Computed values

Q: What does PBEsol give for Ni8GeSi3 [Pm]?
A: The volume is 11 Å³ per atom.

Q: What does r2SCAN give for ordered HgSe0.8Te0.2 [I-4m2] (-3% uniaxial strain parallel to [001])?
A: The energy relative to the unstrained cell is 1.651 meV/atom and the uniaxial stress, positive in tension is -0.540 GPa.

Task: estimate the GW (G₀W₀@PBE) result for rutile (TiO2) (biaxially strained by +0.75% in the (001) plane).
Answer: calculated band gap 3.0 eV
In experiments on unstrained TiO2 (rutile, P42/mnm), the band gap is 3.02 eV.

Task: estimate the PBE result for InBAsSb [P3m1].
Answer: calculated band gap 0.0 eV

Q: What does PBE give for NiMnFe2 [P2/m] (cell parameters taken from Fe2PtNi)?
A: The mean distance to the nearest neighbour is 2.600 Å and the mean distance from the Mn site to its 12 nearest neighbours is 2.624 Å.

Task: estimate the PBEsol result for BaSr3Si4N8 [Cm] (+3% biaxial strain in the (001) plane).
Answer: lattice constant a 11.43 Å, lattice constant b 5.694 Å, lattice constant c 7.207 Å, density 4.423 g/cm³, mean distance to the nearest neighbour 1.959 Å and shortest distance from Sr to its first shell of neighbours 2.561 Å

Q: What does MACE-MPA-0 (machine-learned potential) give for Mn4AsP3 [P-6m2] (remark: doubtful: it relaxed to a cell whose proportions differ from the given one's by over 8%)?
A: The volume is 13 Å³ per atom.

Q: What does r2SCAN give for Mg2Pb [Fm-3m] (at 4 GPa)?
A: The lattice constant a is 6.644 Å, the density is 5.794 g/cm³, the mean distance to the nearest neighbour is 2.877 Å, the shortest distance from Mg to its first shell of neighbours is 2.877 Å, the longest distance from Mg to its first shell of neighbours is 2.877 Å and the change in volume is -7.667 %.
In experiments on Mg2Pb (Fm-3m) at ambient pressure, a = 6.86 Å. In experiments on Mg2Pb (antifluorite, Fm-3m) at ambient pressure, the density is 5.1 g/cm³.

Task: estimate the PBE result for CdHgZn2S4 [P3m1] (+2% biaxial strain in the (0001) plane, other dimensions held).
Answer: energy relative to the unstrained cell 6.621 meV/atom and mean in-plane stress, positive in tension 2.357 GPa

Q: What does LDA give for 1T-TiSe2 (+1.5% equibiaxial strain in (0001), other strain components zero) (remark: without LO-TO splitting)?
A: The top optical phonon is 303 cm⁻¹.

Q: What does PBEsol give for ordered Sc0.75Ga0.25N [C2/m]?
A: The volume is 11 Å³ per atom.

Task: estimate the MACE-MPA-0 (machine-learned potential) result for In2CaSbP [P63mc].
Answer: energy of formation -0.5 eV per atom

Task: estimate the r2SCAN result for MnLaKO3 [C2/m].
Answer: calculated gap between filled and empty bands at the mesh's k-points, which can be wider than the band gap (0 if under 0.1 eV) 0.30 eV

Q: What does PBE give for LuScLa2O6 [Pm] (-1% uniaxial strain parallel to [001])?
A: The volume is 15 Å³ per atom.

Q: What does LDA give for MoSnS3Se [P3m1]?
A: The energy of formation is -0.5 eV per atom.

Q: What does r2SCAN+D3(BJ) give for AsSI [Pnma] (-2% biaxial strain in the (001) plane)?
A: The longest distance from As to its first shell of neighbours is 2.533 Å and the strain normal to the (001) plane is 1.481 %.

Q: What does PBEsol give for Sc2MgO4 [I4/mmm]?
A: The energy of formation is -3.0 eV per atom.

Task: estimate the PBE+D3(BJ) result for ordered AuBr0.5I0.5 [Amm2] (biaxially strained by -1% in the (010) plane).
Answer: density of states at the Fermi level 0.082 states/eV per atom and mean in-plane stress, positive in tension -1.315 GPa

Task: estimate the PBEsol result for Co7Ti4Ge3Si3 [R3m] (P = 2 GPa).
Answer: volume 12 Å³ per atom

Task: estimate the PBE result for Co4WTi [F-43m] (biaxially strained by +1.5% in the (111) plane).
Answer: calculated band gap 0.0 eV

Q: What does r2SCAN give for AuSiAs [F-43m] (on the lattice of NiSiAs) (remark: doubtful)?
A: The density of states within about 0.2 eV of the Fermi level is 0.109 states/eV per atom.

Q: What does PBEsol give for natrite (Na2CO3) (biaxially strained by +1.5% in the (001) plane) (remark: doubtful)?
A: The hole mass (harmonic mean over directions) is 3.266 m_e.

Task: estimate the LDA result for KBr [Pm-3m] (P = 8 GPa).
Answer: calculated band gap 4.7 eV
In the lab, KBr (Fm-3m) at ambient pressure shows a band gap of 7.4 eV.

Q: What does r2SCAN+D3(BJ) give for ordered W0.5Mo0.5PI [Pmc21] (P = 1 GPa)?
A: The volume is 22 Å³ per atom.

Q: What does HSE03 give for a sheet of WMoO6 (+2.4% biaxial strain in its plane) (remark: doubtful)?
A: The ionization potential is 8.8 eV.

Q: What does SevenNet-0 (machine-learned potential) give for wurtzite ZnS [P63mc] (remark: without LO-TO splitting)?
A: The top optical phonon is 297 cm⁻¹.
Experimentally, ZnS (F-43m) has a highest zone-centre phonon of 277 cm⁻¹ (Raman scattering at room temperature).

Q: What does r2SCAN give for a nanosheet of Sc2SnSe4?
A: The calculated smallest direct gap is 0.946 eV.

Q: What does PBEsol give for Ni2KSe2 [I4/mmm] (biaxially strained by +0.8% in the (001) plane)?
A: The calculated band gap is 0.0 eV.
Measurements on unstrained Ni2KSe2 (I4/mmm) find a band gap of 0 eV (a metal, no gap).

Q: What does PET-OMat-S (machine-learned potential) give for ordered Cd0.625Hg0.375S0.5Se0.5 [R3m]?
A: The lowest optical phonon at the zone centre (negative if imaginary) is 15.72 cm⁻¹.

Q: What does AM05 give for Al2InSc3N6 [P4mm] (biaxially strained by -0.8% in the (001) plane)?
A: The calculated band gap is 0.3 eV.

Task: estimate the PBE result for GeTaCSn [Pmm2].
Answer: density of states within about 0.2 eV of the Fermi level 0.565 states/eV per atom and mean Fermi velocity 4.637 10⁵ m/s

Q: What does PET-OMat-S (machine-learned potential) give for Ti4MgCoO8 [F-43m]?
A: The longitudinal speed of sound in a polycrystal is 7.235 km/s, the transverse speed of sound in a polycrystal is 3.738 km/s and the elastic Debye temperature is 558.6 K.